DD-r2SCANH with spin-orbit coupling predicts that tetragonal cesium calcium fluoride (Cs2CaF4) [No. 139] has a calculated bandgap energy of 11.23 eV.
r²SCAN predicts that rhombohedral Cl3 O6 Sc1 [No. 155] has a calculated bandgap energy of 2.94 eV.
HSE06 gives hexagonal thallium bromide (TlBr) [No. 194] a calculated bandgap energy of 2.52 eV. Measurements on TlBr (CsCl type, Pm-3m) find a band gap of 2.68 eV.
r2SCAN+D4 gives SiBrCl [P21/m] a calculated bandgap energy of 2.05 eV.
HSE06 gives cubic indium iodide (InI) [No. 225] a calculated bandgap energy of 1.53 eV.
r²SCAN gives hexagonal potassium mercury selenide (K2Hg3Se) [No. 189] a calculated bandgap energy of 0.18 eV.
HSE06+D3 predicts that orthorhombic Br2 Cd1 H6 N2 [No. 35] has a calculated bandgap energy of 4.60 eV.
r²SCAN predicts that tetragonal Bi2 I1 Lu1 O4 [No. 123] has a calculated bandgap energy of 1.79 eV.
r2SCAN+rVV10 gives SrCaSi [Pnma] a calculated bandgap energy of 0.66 eV.
HSE06 predicts that Li2CeBr4Cl2 [C2/m] has a calculated bandgap energy of 2.62 eV.
HSE06 predicts that monoclinic Na1 Sb1 Se2 [No. 15] has a calculated bandgap energy of 0.84 eV. In experiments on Na1 Sb1 Se2 (Fm-3m), the band gap is 1.3 eV (298 K, approximate).
DD-r2SCANH with spin-orbit coupling predicts that RbZnP [P4/nmm] has a calculated bandgap energy of 1.14 eV.
r²SCAN gives trigonal cesium lithium silver telluride (Cs3LiAg2Te3) [No. 156] a calculated bandgap energy of 1.09 eV.
HSE06 gives monoclinic Cl3 Li1 Te2 [No. 12] a calculated bandgap energy of 1.30 eV.
DD-r2SCANH with spin-orbit coupling gives CaGa2Ge2O8 [P-1] a calculated bandgap energy of 6.12 eV.
HSE06 gives tetragonal Sr2ZnMoO6 a calculated bandgap energy of 3.65 eV. In experiments on it, the band gap is 2.7 eV (powder, diffuse reflectance).
HSE06 gives LiZrTeSe [P3m1] a calculated bandgap energy of 0.00 eV.
evGW0 predicts that ZnRh2O4 [Fd-3m] has a calculated bandgap energy of 2.57 eV. In experiments on ZnRh2O4 (Fd-3m), the band gap is 2.2 eV (spinel, approximate value).
HSE06+D3 predicts that trigonal Ge1 I2 La2 [No. 164] has a calculated bandgap energy of 0.54 eV.
r²SCAN gives BaSi2B2O8 [P321] a calculated bandgap energy of 6.01 eV.
r2SCAN+rVV10 predicts that orthorhombic lead titanium oxide (Pb3Ti2O7) [No. 44] has a calculated bandgap energy of 2.51 eV.
r²SCAN predicts that Al5Zr19N24 [P3m1] has a calculated bandgap energy of 0.00 eV.
r²SCAN predicts that monoclinic Ba1 H4 O6 [No. 15] has a calculated bandgap energy of 3.55 eV.
r2SCAN+rVV10 gives orthorhombic ZnSb [No. 61] a calculated bandgap energy of 0.34 eV. When it is measured, the band gap is 0.56 eV (298 K, from conductivity slope or optical absorption edge, not stated which).